First-principles data

## C14 TiCr₂ in P6₃/mmc
HSE06+D3 results
lattice constant a: 4.825 Å
lattice constant c: 7.621 Å
measured: a = 4.942, c = 7.992 Å (powder XRD)

## Heusler Ni₂TiGa
DFT-PBE results
lattice constant a: 5.896 Å
measured: a = 5.88 Å (diffraction)

## olivine Tm₂ZnS₄
rVV10 results
lattice constant a: 13.404 Å
lattice constant b: 7.805 Å
lattice constant c: 6.322 Å
measured: a = 13.308, b = 7.769, c = 6.285 Å (diffraction, on the paper's own axes)

## cubic spinel Ge₃N₄
revTPSS results
lattice constant a: 8.266 Å
measured: a = 8.213 Å (powder, X-ray diffraction)

## LaNi₁₂B₆ in Cmc2₁
r²SCAN0 results
lattice constant a: 9.446 Å
lattice constant b: 7.333 Å
lattice constant c: 10.980 Å
measured: a = 9.598, b = 7.414, c = 11.075 Å (diffraction, on the paper's own axes)

## Heusler Ru2HfSn in Fm-3m
DFT-r2SCAN results
lattice constant a: 6.399 Å

## Ni3TeO6 in R3
BLYP results
lattice constant a: 5.210 Å
lattice constant c: 14.149 Å
measured: a = 5.106, c = 13.762 Å (295 K, X-ray powder diffraction)

## CsCl-type LaAg in Pm-3m
HSEsol results
lattice constant a: 3.789 Å
measured: a = 3.79 Å (CsCl type)